Computed values

r²SCAN+D3(BJ) predicts that ordered MoS₀.₅SeTe₀.₅ (R3m, rhombohedral) ((0001) in-plane biaxial strain of +2.4%) has a cell length a of 3.404 Å, a c-axis length of 38.57 Å, a density of 6.555 g/cm³, an average nearest-neighbor distance of 2.540 Å, a distance from sulfur to the closest atom in its first coordination shell of 2.453 Å and a maximum distance from S to its first-shell neighbors of 2.453 Å.
r²SCAN predicts that WAlO₄ (Cmmm, orthorhombic) has a cell length a of 6.333 Å, a lattice constant b of 6.635 Å, a c-axis length of 2.827 Å, a density of 7.682 g/cm³, an average nearest-neighbor distance of 1.896 Å and a distance from oxygen to the closest atom in its first coordination shell of 1.894 Å. When WAlO4 (C2/m) is measured, the density is 7.69 g/cm³ (single crystal).
r²SCAN predicts that MgZn₂SSe₂ (Imm2, orthorhombic) has a cell length a of 3.994 Å, a lattice constant b of 4.013 Å, a c-axis length of 17.02 Å, a density of 4.201 g/cm³, an average nearest-neighbor distance of 2.426 Å and an average nearest-neighbor distance around Se (CN = 4) of 2.475 Å.
HSE gives Hf₂N₂S (Immm, orthorhombic) a cell length a of 3.490 Å, a lattice constant b of 4.109 Å, a c-axis length of 11.42 Å, a density of 8.458 g/cm³ and an average nearest-neighbor distance of 2.217 Å.
r²SCAN predicts that MgTe (R3m, rhombohedral) ((0001) in-plane biaxial strain of +0.5%) has a cell length a of 4.598 Å, a c-axis length of 33.43 Å, a density of 3.709 g/cm³, an average nearest-neighbor distance of 2.804 Å, a distance from tellurium to the closest atom in its first coordination shell of 2.804 Å and a maximum distance from Te to its first-shell neighbors of 2.809 Å. In experiments on unstrained MgTe (wurtzite, P63mc), the density is 3.85 g/cm³.
r²SCAN predicts that ScW2Al4 (I4/mmm) has a cell length a of 6.604 Å, a c-axis length of 5.291 Å, a density of 7.492 g/cm³ and an average nearest-neighbor distance of 2.641 Å.
r²SCAN gives CuHf₂As₃ (P4̄m2, tetragonal) a cell length a of 3.674 Å, a c-axis length of 8.003 Å, a density of 9.921 g/cm³ and an average nearest-neighbor distance of 2.676 Å.
GGA-PBEsol predicts that MgLaSn (I4/mmm, tetragonal) has a cell length a of 4.529 Å, a c-axis length of 16.34 Å, a density of 5.589 g/cm³ and an average nearest-neighbor distance of 3.157 Å.
r²SCAN predicts that ordered Mg₀.₂₅Cd₀.₂₅Zn₀.₅Se (I4̄2m, tetragonal) has a cell length a of 5.823 Å, a c-axis length of 11.81 Å, a density of 4.836 g/cm³ and an average nearest-neighbor distance of 2.504 Å.
r²SCAN predicts that ordered In₀.₇₅Al₀.₂₅P₀.₇₅Sb₀.₂₅ (R3m, rhombohedral) has a cell length a of 4.203 Å, a c-axis length of 41.63 Å, a density of 4.584 g/cm³, an average nearest-neighbor distance of 2.555 Å, a distance from antimony to the closest atom in its first coordination shell of 2.650 Å and a maximum distance from Sb to its first-shell neighbors of 2.717 Å.
r²SCAN gives Ca2IrRhN2 (Pmmm) a cell length a of 3.721 Å, a lattice constant b of 3.747 Å, a c-axis length of 6.978 Å, a density of 6.883 g/cm³, an average nearest-neighbor distance of 2.094 Å and an average nearest-neighbor distance around Ir (CN = 2) of 1.861 Å.
r²SCAN gives In₂Ga₃AlN₆ (P3m1, trigonal) a cell length a of 3.280 Å, a c-axis length of 16.18 Å, a density of 6.057 g/cm³ and an average nearest-neighbor distance of 1.957 Å.
r²SCAN+D3(BJ) predicts that Mo₃S₅Te (Cm, monoclinic) has a cell length a of 5.583 Å, a lattice constant b of 9.665 Å, a c-axis length of 6.669 Å, a density of 5.520 g/cm³, an average nearest-neighbor distance of 2.435 Å and a ∠(a, c) of the conventional cell of 105.7 °.
r²SCAN predicts that K3Sc3Se2STe3 (Cm) (+1.6% uniaxial strain along [100]) has a cell length a of 7.234 Å, a lattice constant b of 12.28 Å, a c-axis length of 8.148 Å, a density of 3.955 g/cm³, an average nearest-neighbor distance of 2.893 Å and a distance from scandium to the closest atom in its first coordination shell of 2.652 Å.
r²SCAN predicts that Fe₂CoPtNi₂ (P4mm, tetragonal) ((110) in-plane biaxial strain of -0.8%) has a cell length a of 2.599 Å, a c-axis length of 10.61 Å, a density of 11.20 g/cm³, an average nearest-neighbor distance of 2.510 Å, a distance from iron to the closest atom in its first coordination shell of 2.481 Å and a maximum distance from Fe to its first-shell neighbors of 2.599 Å.
r²SCAN gives RbNaSe (P4/nmm, tetragonal) a cell length a of 4.870 Å, a c-axis length of 7.856 Å, a density of 3.341 g/cm³ and an average nearest-neighbor distance of 3.116 Å.
r²SCAN gives Mg2La2Pd (I4/mmm) a cell length a of 3.654 Å, a c-axis length of 20.55 Å, a density of 5.240 g/cm³, an average nearest-neighbor distance of 3.118 Å, a distance from palladium to the closest atom in its first coordination shell of 3.133 Å and a maximum distance from Pd to its first-shell neighbors of 3.133 Å.
r²SCAN predicts that LaCuO3 (R-3c) has a cell length a of 5.487 Å, a c-axis length of 13.18 Å, a density of 7.263 g/cm³, an average nearest-neighbor distance of 2.052 Å, a distance from lanthanum to the closest atom in its first coordination shell of 2.479 Å and a maximum distance from La to its first-shell neighbors of 2.721 Å. As measured, it has a = 5.499, c = 13.217 Å (diffraction).
r²SCAN gives CaPtAu₂ (P4/mmm, tetragonal) a cell length a of 4.192 Å, a c-axis length of 4.158 Å, a density of 14.30 g/cm³ and an average nearest-neighbor distance of 2.952 Å.
r²SCAN predicts that Sr₃InO (Pm3̄m, cubic) has a cell length a of 5.201 Å, a density of 4.646 g/cm³, an average nearest-neighbor distance of 2.816 Å, a distance from strontium to the closest atom in its first coordination shell of 2.601 Å and a maximum distance from Sr to its first-shell neighbors of 2.601 Å.
r²SCAN gives Ga₅AlAs₂Sb₄ (P3m1, trigonal) a cell length a of 4.241 Å, a c-axis length of 20.75 Å, a density of 5.202 g/cm³ and an average nearest-neighbor distance of 2.561 Å.
r²SCAN gives ordered Mg₀.₂₅Cd₀.₅Hg₀.₂₅S (Pm, monoclinic) (uniaxial strain ∥ [001]: -1.2%) a cell length a of 6.742 Å, a lattice constant b of 4.166 Å, a c-axis length of 7.051 Å, a density of 4.846 g/cm³, an average nearest-neighbor distance of 2.496 Å and a distance from magnesium to the closest atom in its first coordination shell of 2.451 Å.
HSE06+D3 predicts that Ga₂TeS₄ (C2/m, monoclinic) has a cell length a of 12.27 Å, a lattice constant b of 3.707 Å, a c-axis length of 9.355 Å, a density of 3.820 g/cm³, an average nearest-neighbor distance of 2.311 Å and a ∠(a, c) of the conventional cell of 126.1 °.
HSE predicts that MgSnO₃ (Amm2, orthorhombic) has a cell length a of 3.186 Å, a lattice constant b of 5.885 Å, a c-axis length of 8.894 Å, a density of 3.804 g/cm³, an average nearest-neighbor distance of 1.951 Å and an average nearest-neighbor distance around Mg (CN = 5) of 2.061 Å.
r²SCAN gives La₂AlSi (Amm2, orthorhombic) a cell length a of 4.137 Å, a lattice constant b of 4.607 Å, a c-axis length of 11.60 Å, a density of 4.998 g/cm³ and an average nearest-neighbor distance of 2.896 Å.
r²SCAN gives BeZn₃O₄ (I4̄2m, tetragonal) a cell length a of 4.375 Å, a c-axis length of 8.617 Å, a density of 5.421 g/cm³ and an average nearest-neighbor distance of 1.779 Å.
r²SCAN gives Cu2GeSTe2 (Imm2) (+3% uniaxial strain along [001]) a cell length a of 4.123 Å, a lattice constant b of 12.16 Å, a c-axis length of 5.734 Å, a density of 5.625 g/cm³, an average nearest-neighbor distance of 2.393 Å and a distance from copper to the closest atom in its first coordination shell of 2.269 Å.
r²SCAN gives Ba₂MnZn₂As₂O₂ (I4/mmm, tetragonal) ((001) in-plane biaxial strain of +1%) a cell length a of 4.265 Å, a c-axis length of 19.30 Å, a density of 6.077 g/cm³, an average nearest-neighbor distance of 2.471 Å, a distance from manganese to the closest atom in its first coordination shell of 2.132 Å and a maximum distance from Mn to its first-shell neighbors of 2.132 Å. Experiment gives unstrained Ba2MnZn2As2O2 (I4/mmm) a = 4.234 Å.
r²SCAN predicts that InGa2BSb4 (Pm) (+3% biaxial strain in the (001) plane) has a cell length a of 7.629 Å, a lattice constant b of 4.366 Å, a c-axis length of 7.402 Å, a density of 5.428 g/cm³, an average nearest-neighbor distance of 2.533 Å and a distance from indium to the closest atom in its first coordination shell of 2.763 Å.
GGA-PBEsol gives Hf2CSe (R3m) a cell length a of 3.379 Å, a c-axis length of 18.71 Å, a density of 12.07 g/cm³ and an average nearest-neighbor distance of 2.392 Å.
r²SCAN+rVV10 gives CaClI (P3m1, trigonal) a cell length a of 4.286 Å, a c-axis length of 6.295 Å, a density of 3.357 g/cm³ and an average nearest-neighbor distance of 2.882 Å.
r²SCAN gives AgSb₃ (R3̄m, rhombohedral) a cell length a of 4.208 Å, a c-axis length of 20.59 Å, a density of 7.465 g/cm³ and an average nearest-neighbor distance of 2.933 Å.